Task: estimate the DFT-PBEsol result for the (100) surface plane of intermetallic Cr2Tl (space group No. 139) (4.5 Å film) (remark: doubtful).
Answer: surface energy σ 1.54 J m-2

Q: What does PET-MAD-S 1.6+D3(BJ) (machine-learned potential) give for the point defect v_Te^× (site 6 of 9) in Bi2Sb4Te9 (space group No. 1) (30-atom cell, from the pure elements)?
A: The energy of formation is 1.80 eV.

Task: estimate the optB88-vdW result for a 2D slab of BiSbTe3 (space group No. 10) (1 layer).
Answer: CBM depth below vacuum 4.31 eV

Task: estimate the DFT-PBE result for the point defect Nb_Zr in ZrO2 (zirconium oxide) (space group No. 68) (under +1.5% of biaxial strain in the (110) plane, 1 in 8) (remark: doubtful).
Answer: maximum spin magnetic moment on a single atom 0.459 Bohr magnetons

In experiments on CoN (F-43m), a = 4.297 Å (zincblende).
Q: What does DFT-PBE give for CoN (space group F-43m)?
A: The a is 4.262 Å, the D_calc is 6.259 g/cm^3, the average nearest-neighbor distance is 1.845 Å and the closest atom–atom distance is 1.845 Å.

Q: What does DFT-PBE give for the (11-20) surface plane of intermetallic PdAu (space group No. 166) (10.1 Å film)?
A: The surface energy σ is 1.25 J m-2.

Task: estimate the DFT-r2SCAN result for intermetallic PdAu2Cu3Sn6 (space group No. 146) (remark: doubtful).
Answer: enthalpy of mixing ΔH_mix from the R3 end members AuCuSn2 and PdCuSn2 -11.29 meV atom⁻¹

Q: What does DFT (LDA) give for CsRb2TaO8 (cesium rubidium tantalum oxide) (space group No. 121)?
A: The D_calc is 5.255 g/cm^3, the average nearest-neighbor distance is 1.845 Å, the a is 7.017 Å, the unit-cell parameter c is 7.865 Å, the mean Rb–neighbor distance (8 nearest neighbors) is 2.941 Å and the mean Cs–neighbor distance (8 nearest neighbors) is 2.885 Å.

Q: What does DFT-PBEsol give for the (11-20) surface plane of ordered In0.5Al0.5P0.5As0.5 (space group No. 160) (6.1 Å film)?
A: The CBM depth below vacuum is 4.88 eV.

In experiments on GeSe (Pnma), the electron affinity is 4.27 eV (ionisation energy less the band gap).
Q: What does rev-vdW-DF2 give for a sheet of alpha-GeSe (space group Pnma) (1 layer)?
A: The CBM depth below vacuum is 3.54 eV.

Task: estimate the DFT-PBE result for the (110) surface plane of B2 FeAl (8.1 Å film).
Answer: mean density of states in a window of roughly ±0.2 eV centred on EF 0.942 states/eV per atom, electron spin polarization in an energy window around EF -57.25 % and maximum spin magnetic moment on a single atom 2.101 Bohr magnetons

Measurements on bulk LiAsSe2 (Cc) find a band gap of 1.11 eV (powder).
Q: What does HSE06@PBE give for the (110) surface plane of LiAsSe2 (space group No. 12) (10.8 Å film) (remark: doubtful: the cells may differ in a second way, such as a distortion that only some of them made, so their differences needn't come from the stated change)?
A: The theoretical lowest direct band-gap energy E_dir is 0.662 eV.

Task: estimate the r2SCAN+rVV10 result for the point defect v_Al^× in ScAlO3 (scandium aluminum oxide) (space group No. 155) (40-atom cell, from the pure elements) (remark: doubtful: it includes the strain energy of another functional's geometry).
Answer: energy of formation 12.78 eV

When TlGaTe2 (I4/mcm) is measured, a = 8.43, c = 6.858 Å (TlSe type, 298 K, X-ray powder diffraction).
Q: What does DFT-r2SCAN give for TlGaTe2 (thallium gallium telluride) (space group No. 140)?
A: The a is 8.588 Å, the unit-cell parameter c is 6.884 Å, the D_calc is 6.924 g/cm^3, the average nearest-neighbor distance is 2.852 Å and the mean Ga–neighbor distance (4 nearest neighbors) is 2.656 Å.

Experimentally, bulk HfO2 (phase not stated) has a smallest direct gap of 5.9 eV.
Task: estimate the HSE06@PBE result for the (100) surface plane of t-HfO2 (3.5 Å film).
Answer: theoretical lowest direct band-gap energy E_dir 5.684 eV

Task: estimate the r2SCAN+rVV10 result for the (010) surface plane of Hg2ZnTe3 (mercury zinc telluride) (space group No. 44) (20.6 Å film).
Answer: CBM depth below vacuum 4.53 eV

Task: estimate the DFT-r2SCAN result for the (10-10) surface plane of 4H-ZnSe (space group No. 186) (3.4 Å film).
Answer: average nearest-neighbor distance 2.367 Å, film thickness (nucleus to nucleus) 2.205 Å and closest atom–atom distance 2.366 Å

Q: What does DFT-PBE give for the point defect Mn_Co in intermetallic Fe4Co (space group No. 166) (25% Mn)?
A: The a is 4.015 Å, the unit-cell parameter c is 12.30 Å, the avg. dopant–NN distance (8 neighbors) is 2.448 Å and the change in cell volume per atom is -1.032 %.

Q: What does DFT-r2SCAN give for the (001) surface plane of HfVO4 (hafnium vanadium oxide) (space group No. 4) (14.9 Å film)?
A: The electron work function is 2.90 eV.

Q: What does DFT (LDA) give for the (001) surface of β-ZrSi (space group Cmcm) (13.2 Å film) (remark: doubtful: it includes the strain energy of another functional's geometry)?
A: The surface energy σ is 2.11 J m-2.

Task: estimate the DFT-PBEsol result for TiGeO4 (space group Cmmm) (remark: doubtful).
Answer: static k value 66.6

Task: estimate the PBE+D3 result for the (010) surface plane of ordered Cd0.6Zn0.4Se0.8Te0.2 (space group No. 8) (8.6 Å film).
Answer: CBM depth below vacuum 3.90 eV

Q: What does DFT-PBEsol give for the (11-20) surface of Si9C (space group R3m) (7.4 Å film) (remark: doubtful)?
A: The mean density of states in a window of roughly ±0.2 eV centred on EF is 0.189 states/eV per atom.

Q: What does DFT-PBE give for the point defect Nb_Ti (site 5 of 6) in Ti3N2O3 (space group No. 8) (16.7% Nb) (remark: doubtful)?
A: The total spin magnetic moment of the cell is 0.273 Bohr magnetons and the maximum spin magnetic moment on a single atom is 0.071 Bohr magnetons.